Computed values

Within DFT-HSE06, SnNiCo$_{2}$ in P4/mmm (remark: doubtful: it relaxed to a cell whose proportions differ from the given one's by over 8%) is found to have a density of states N(E) averaged over approximately E$_{F}$ ± 0.2 eV of 0.288 states/eV per atom, a near-E$_{F}$ spin polarization of 8.45 %, a G$_{Hill}$ of 37.64 GPa, an E$_{Hill}$ of 103.5 GPa, an elastic constant C$_{11}$ of 177.9 GPa and an elastic constant C$_{12}$ of 168.6 GPa.

Y$_{6}$C$_{2}$N in C2/m (+3% equibiaxial strain in (010)) was studied in N12, where its density of states N(E) averaged over approximately E$_{F}$ ± 0.2 eV equals 0.871 states/eV per atom.

Within DFT-PBEsol, Zr$_{2}$Hf$_{3}$N$_{4}$ in C2/m (+2.4% biaxial strain parallel to (001), zero out-of-plane strain) is found to have a density of states N(E) averaged over approximately E$_{F}$ ± 0.2 eV of 0.420 states/eV per atom, a strain energy of 23.64 meV atom⁻¹ and an average of the two in-plane principal stresses (tension taken as positive) of 11.76 GPa.

V2Pt3 in Cmcm (on the lattice of V2Ni3) was studied in DFT-PBEsol, where its density of states N(E) averaged over approximately E$_{F}$ ± 0.2 eV equals 0.671 states/eV per atom, its G$_{Hill}$ equals 252.2 GPa, its E$_{Hill}$ equals 673.4 GPa, its polycrystalline Poisson's ratio ν (Hill average) equals 0.335, its polycrystalline longitudinal sound velocity equals 7.099 km s⁻¹ and its S-wave velocity of the polycrystalline material equals 3.534 km s⁻¹.

Within rev-vdW-DF2, gray As (1 GPa) is found to have a density of states N(E) averaged over approximately E$_{F}$ ± 0.2 eV of 0.065 states/eV per atom.

Within DFT (LDA), PtSr$_{2}$CdO$_{5}$ in Immm is found to have a density of states N(E) averaged over approximately E$_{F}$ ± 0.2 eV of 0.190 states/eV per atom.

Within DFT-HSE06, Ni$_{3}$Pt$_{4}$Pd in I4/mmm is found to have a density of states N(E) averaged over approximately E$_{F}$ ± 0.2 eV of 0.420 states/eV per atom, a near-E$_{F}$ spin polarization of -37.57 % and a highest spin magnetic moment among all atomic sites of 1.391 Bohr magnetons.

Within r2SCAN-L, Pb2MoO4 in I4/mmm is found to have a density of states N(E) averaged over approximately E$_{F}$ ± 0.2 eV of 0.377 states/eV per atom.

Al$_{3}$CoTi$_{4}$ in Cm (+0.5% equibiaxial strain in (001)) was studied in SOGGA11, where its density of states N(E) averaged over approximately E$_{F}$ ± 0.2 eV equals 0.962 states/eV per atom.

CrCu$_{2}$Ag$_{2}$Te$_{4}$ in C2/m was studied in DFT-HSE06, where its density of states N(E) averaged over approximately E$_{F}$ ± 0.2 eV equals 0.288 states/eV per atom, its near-E$_{F}$ spin polarization equals 13.97 % and its highest spin magnetic moment among all atomic sites equals 3.595 Bohr magnetons.

Within SOGGA, Bi$_{4}$Cd$_{5}$Sr in P-3m1 (-0.5% uniaxial deformation along [11-20]) is found to have a density of states N(E) averaged over approximately E$_{F}$ ± 0.2 eV of 0.273 states/eV per atom.

PtSnNbS$_{6}$ in P3m1 (shear strain of +2.25% between the [1-100] and [11-20] directions) was studied in rev-vdW-DF2, where its density of states N(E) averaged over approximately E$_{F}$ ± 0.2 eV equals 0.272 states/eV per atom, its strain energy equals 1.799 meV atom⁻¹ and its shearing stress equals 1.274 GPa.

Within DFT-HSE06, Gd$_{3}$Se$_{2}$F$_{4}$ in I4/mmm is found to have a density of states N(E) averaged over approximately E$_{F}$ ± 0.2 eV of 0.200 states/eV per atom, a near-E$_{F}$ spin polarization of 68.06 % and a highest spin magnetic moment among all atomic sites of 7.078 Bohr magnetons.

Within DFT-HSE06, CuMoTi$_{2}$ in Fm-3m is found to have a density of states N(E) averaged over approximately E$_{F}$ ± 0.2 eV of 0.577 states/eV per atom and an average band velocity magnitude at E$_{F}$ of 4.673 10⁵ m/s.

Mn2B2Al MAB phase in Cmmm was studied in r2SCAN-L, where its density of states N(E) averaged over approximately E$_{F}$ ± 0.2 eV equals 0.410 states/eV per atom, its near-E$_{F}$ spin polarization equals 35.50 % and its highest spin magnetic moment among all atomic sites equals 0.454 Bohr magnetons. In experiments on Mn2B2Al (Cmmm), the ordered moment is 0.71 μB (for Mn, 1.6 K, neutron powder diffraction).

Zn$_{2}$Ni$_{2}$SrBaGe$_{4}$ in C222 (12 GPa) was studied in r2SCAN+SOC, where its density of states N(E) averaged over approximately E$_{F}$ ± 0.2 eV equals 0.439 states/eV per atom.

Within AM05, Cu$_{3}$SbSe$_{4}$ in I-42m (+1% uniaxial deformation along [001]) is found to have a density of states N(E) averaged over approximately E$_{F}$ ± 0.2 eV of 0.392 states/eV per atom, a strain energy of 0.268 meV atom⁻¹ and a stress along the uniaxial loading direction (positive for tension) of 0.366 GPa.

Within EV93, MoBaF$_{6}$ in R-3 (remark: doubtful: the average over energy may be far from the value at the Fermi level itself, and can even change the other way) is found to have a density of states N(E) averaged over approximately E$_{F}$ ± 0.2 eV of 0.991 states/eV per atom.

Within DFT-r2SCAN, Cu$_{4}$Ag$_{3}$Co in P2/m is found to have a density of states N(E) averaged over approximately E$_{F}$ ± 0.2 eV of 0.344 states/eV per atom, a near-E$_{F}$ spin polarization of -14.50 % and a highest spin magnetic moment among all atomic sites of 1.952 Bohr magnetons.

AgY$_{2}$Mg in Amm2 was studied in DFT-HSE06, where its density of states N(E) averaged over approximately E$_{F}$ ± 0.2 eV equals 1.029 states/eV per atom and its average band velocity magnitude at E$_{F}$ equals 3.536 10⁵ m/s.

Within DFT (LDA), CaLaN in P4/nmm (on the lattice of BaLaN) is found to have a density of states N(E) averaged over approximately E$_{F}$ ± 0.2 eV of 0.543 states/eV per atom.

SnPt$_{7}$Pd in Imm2 was studied in SCAN+rVV10, where its density of states N(E) averaged over approximately E$_{F}$ ± 0.2 eV equals 0.912 states/eV per atom.

Pt$_{3}$Ti$_{2}$ in Cmcm (+0.8% uniaxial deformation along [001]) was studied in DFT-r2SCAN, where its density of states N(E) averaged over approximately E$_{F}$ ± 0.2 eV equals 0.578 states/eV per atom, its strain energy equals 0.712 meV atom⁻¹ and its stress along the uniaxial loading direction (positive for tension) equals 1.977 GPa.

Within DFT-PBEsol, BaGe$_{2}$ in I4/mmm is found to have a density of states N(E) averaged over approximately E$_{F}$ ± 0.2 eV of 0.351 states/eV per atom, an average band velocity magnitude at E$_{F}$ of 9.068 10⁵ m/s, a G$_{Hill}$ of 21.49 GPa, an E$_{Hill}$ of 56.47 GPa, a ΔE (vs. I41/amd phase) of 198.5 meV atom⁻¹ and a polycrystalline Poisson's ratio ν (Hill average) of 0.314.